Computed values

crystal; space group; case; functional; remark; result; experimental value
HfZr3O8; #25; neutral O vacancy (site 6 of 6), calculated in a cell of 24 atoms; HSE06@PBE; -; "calculated widest gap near the Fermi level 3.471 eV; calculated gap between filled and empty levels 1.966 eV"; -
cubic Y2O3; Ia-3; Mg substituting for Y (site 2 of 2), 1 in 16; DFT-r2SCAN; -; "calculated widest gap near the Fermi level 4.474 eV; calculated gap between filled and empty levels 0.000 eV"; undoped Y2O3 (Ia-3): band gap = 5.6 eV (approximate value)
WO3; P4/nmm; -; SCAN; -; "calculated widest gap near the Fermi level 0.880 eV; calculated gap between filled and empty levels 0.880 eV"; WO3 (P21/c): band gap = 2.6 eV (bulk)
AuCuO; #67; -; PBEsol+U; -; "calculated widest gap near the Fermi level 0.267 eV; calculated gap between filled and empty levels 0.267 eV"; -
Sc9Al9S2N16; #143; short dopant–dopant distance; LAK; -; "calculated widest gap near the Fermi level 1.877 eV; calculated gap between filled and empty levels 0.804 eV"; -
GaAl5P3As3; #156; -; HSE06+D3(BJ); -; "calculated widest gap near the Fermi level 2.044 eV; calculated gap between filled and empty levels 2.044 eV"; -
t-ZrO2; -; neutral O vacancy, calculated in a cell of 24 atoms; DFT-PBEsol; -; "calculated widest gap near the Fermi level 2.836 eV; calculated gap between filled and empty levels 0.987 eV"; undoped ZrO2 (tetragonal, P42/nmc): band gap = 5.8 eV
K2PdCl4; P4/mmm; Ba substituting for K, under +0.75% of biaxial strain in the (001) plane, 1 in 8; DFT-HSE06; doubtful; "calculated widest gap near the Fermi level 2.215 eV; net spin moment of the cell 1 μB"; undoped K2PdCl4 (P4/mmm): optical gap = 1.83 eV (single crystal, 8 K, optical absorption)
HfSn2GeO8; #35; Bi on the Sn site (site 1 of 2), 1 out of 4; DFT-PBE; -; "calculated widest gap near the Fermi level 0.960 eV; calculated gap between filled and empty levels 0.000 eV"; -
Ga2AlAsSb2; #44; -; PBEsol+D3(BJ); -; "calculated widest gap near the Fermi level 0.524 eV; calculated gap between filled and empty levels 0.524 eV"; -
NaCl-type BaS; -; neutral Ba vacancy, calculated in a cell of 32 atoms; DFT-PBEsol; doubtful: the cells may be in different spin or electronic states, so their differences needn't come from the stated change; calculated widest gap near the Fermi level 2.222 eV; undoped BaS (rock salt, Fm-3m): band gap = 3.8 eV
InAl2P3; #156; Si on the Al site (site 2 of 2), 1 out of 8; B3LYP; -; "calculated widest gap near the Fermi level 1.279 eV; calculated gap between filled and empty levels 0.000 eV"; -
FeSi-type RuSi; -; Sb on the Si site, 1 out of 16; DFT-r2SCAN; -; "calculated widest gap near the Fermi level 0.210 eV; calculated gap between filled and empty levels 0.000 eV"; undoped RuSi (P213): band gap = 0.26 eV (electrical transport)
AlBAsSb; #160; -; HSE06@PBE; -; "calculated widest gap near the Fermi level 1.330 eV; calculated gap between filled and empty levels 1.330 eV"; -
H12CrN4Cl2I; C2/m; neutral I-on-Cl antisite, 40-atom cell; DFT-r2SCAN; -; "calculated widest gap near the Fermi level 2.632 eV; calculated gap between filled and empty levels 2.632 eV"; -
antifluorite K2Se; -; neutral native Se interstitial, calculated in a cell of 24 atoms; HSE06@PBE; -; "calculated widest gap near the Fermi level 2.336 eV; calculated gap between filled and empty levels 2.336 eV"; -